Computed values

- AlGa4 (P4/nbm): AM05 DOS near E_F (about ±0.2 eV) 0.396 states/eV per atom
- Pt2Si3 (P63/mmc), under biaxial strain of +1.6% in the (0001) plane: RPBE DOS near E_F (about ±0.2 eV) 0.319 states/eV per atom, strain energy per atom 7.756 meV atom⁻¹, half-trace of the in-plane stress tensor (compression negative) 4.628 GPa
- 1T-GeSe2 (P-3m1), on the lattice of SnSe2: r2SCAN+rVV10 (remark: doubtful) DOS near E_F (about ±0.2 eV) 0.247 states/eV per atom
- MnCo2Ge (Fm-3m): PBEsol DOS near E_F (about ±0.2 eV) 0.313 states/eV per atom, average electron speed at the Fermi level 5.140 10⁵ m/s, DOS spin polarization near E_F 96.85 %, Hill shear modulus 103.8 GPa, Hill Young's modulus E_H 270.1 GPa, stiffness matrix element C11 311.2 GPa
- rutile VO2 (P42/mnm): r2SCAN DOS near E_F (about ±0.2 eV) 0.438 states/eV per atom, DOS spin polarization near E_F 100 %, maximum local spin moment 1.109 μB
- body-centered tetragonal elemental tin (I4/mmm), [100] axis strained uniaxially by -3.6%: SCAN DOS near E_F (about ±0.2 eV) 0.512 states/eV per atom, average electron speed at the Fermi level 15.90 10⁵ m/s, uniaxial stress (tension positive) -1.357 GPa
- CuScPCl (R3m): r2SCAN+D3(BJ)-ATM (remark: doubtful) DOS near E_F (about ±0.2 eV) 0.537 states/eV per atom
- FeB-type hafnium monosilicide, under biaxial strain of -1% in the (001) plane: PBEsol DOS near E_F (about ±0.2 eV) 0.235 states/eV per atom
- GeBiInS4 (I-4m2): TPSS DOS near E_F (about ±0.2 eV) 0.105 states/eV per atom
- CoPd3SiGe3 (Pm): revTPSS DOS near E_F (about ±0.2 eV) 0.285 states/eV per atom
- SnSi2CGe2 (P3m1): PBE+SOC DOS near E_F (about ±0.2 eV) 0.271 states/eV per atom
- cobalt metal (Co) (Fm-3m): PBEsol DOS near E_F (about ±0.2 eV) 1.127 states/eV per atom, average electron speed at the Fermi level 3.812 10⁵ m/s, DOS spin polarization near E_F -73.46 %, Hill shear modulus 118.2 GPa, Hill Young's modulus E_H 305.3 GPa, stiffness matrix element C11 338.8 GPa [experiment: Young's modulus 199.7 GPa (β (fcc), 298 K), C11 225 GPa (298 K); Co (P63/mmc): shear modulus 79 GPa]
- AsNbTe4, sheet: PBE DOS near E_F (about ±0.2 eV) 0.456 states/eV per atom
- cobalt thiophosphate (CoPS3) (C2/m): PBE DOS near E_F (about ±0.2 eV) 0.398 states/eV per atom
- TaNb2N3 (Immm): WC DOS near E_F (about ±0.2 eV) 0.458 states/eV per atom
- SnGe (P63mc): LDA (remark: doubtful) DOS near E_F (about ±0.2 eV) 0.043 states/eV per atom
- TiCr2Ge6 (C222), -4.5% biaxial strain in the (001) plane: PBEsol (remark: doubtful) DOS near E_F (about ±0.2 eV) 0.365 states/eV per atom, DOS spin polarization near E_F -30.06 %
- rock-salt tantalum(IV) carbide: r2SCAN DOS near E_F (about ±0.2 eV) 0.321 states/eV per atom, average electron speed at the Fermi level 9.392 10⁵ m/s
- zirconium monosilicide (ZrSi) (Cmmm): LDA DOS near E_F (about ±0.2 eV) 0.446 states/eV per atom, average electron speed at the Fermi level 5.183 10⁵ m/s
- VHI (P63/mmc), external pressure of 6 GPa: r2SCAN+rVV10 DOS near E_F (about ±0.2 eV) 0.949 states/eV per atom, DOS spin polarization near E_F 100 %, maximum local spin moment 2.569 μB
- TaTiSe4 (P-6m2): r2SCAN+D3(BJ) DOS near E_F (about ±0.2 eV) 0.521 states/eV per atom
- NbWS2Se2, sheet, both in-plane lattice constants changed by +0.75%: LDA DOS near E_F (about ±0.2 eV) 0.515 states/eV per atom
- copper (Cu) (Fm-3m): LDA (VWN) DOS near E_F (about ±0.2 eV) 0.297 states/eV per atom, average electron speed at the Fermi level 10.97 10⁵ m/s
- Cu3Au-type Mg3In: r2SCAN DOS near E_F (about ±0.2 eV) 0.372 states/eV per atom, average electron speed at the Fermi level 10.54 10⁵ m/s
- LiBe2Ge2 (P4/nmm): PBE+D3 (remark: doubtful) DOS near E_F (about ±0.2 eV) 0.212 states/eV per atom
- TaCoAl4 (R-3m): PBEsol DOS near E_F (about ±0.2 eV) 0.653 states/eV per atom
- Nb3Sn (Pm-3m), -1% biaxial strain in the (111) plane: PBE DOS near E_F (about ±0.2 eV) 1.017 states/eV per atom, strain energy per atom 3.797 meV atom⁻¹, half-trace of the in-plane stress tensor (compression negative) -2.968 GPa
- AlB3N2P2 (P3m1): PBE DOS near E_F (about ±0.2 eV) 0.163 states/eV per atom
- In4PSb3 (P3m1), under biaxial strain of +0.8% in the (0001) plane: PBEsol DOS near E_F (about ±0.2 eV) 0.057 states/eV per atom, strain energy per atom 1.227 meV atom⁻¹, half-trace of the in-plane stress tensor (compression negative) 0.750 GPa
- PdPtNi2 (P4mm): vdW-DF DOS near E_F (about ±0.2 eV) 1.407 states/eV per atom, average electron speed at the Fermi level 2.645 10⁵ m/s, DOS spin polarization near E_F -59.08 %, maximum local spin moment 0.743 μB
- FeCo2Pt (Pmm2), [010] axis strained uniaxially by +1.6%: LDA DOS near E_F (about ±0.2 eV) 0.997 states/eV per atom, DOS spin polarization near E_F -47.19 %, maximum local spin moment 2.625 μB
- AgCu2Al (F-43m): PBE DOS near E_F (about ±0.2 eV) 0.265 states/eV per atom, average electron speed at the Fermi level 12.37 10⁵ m/s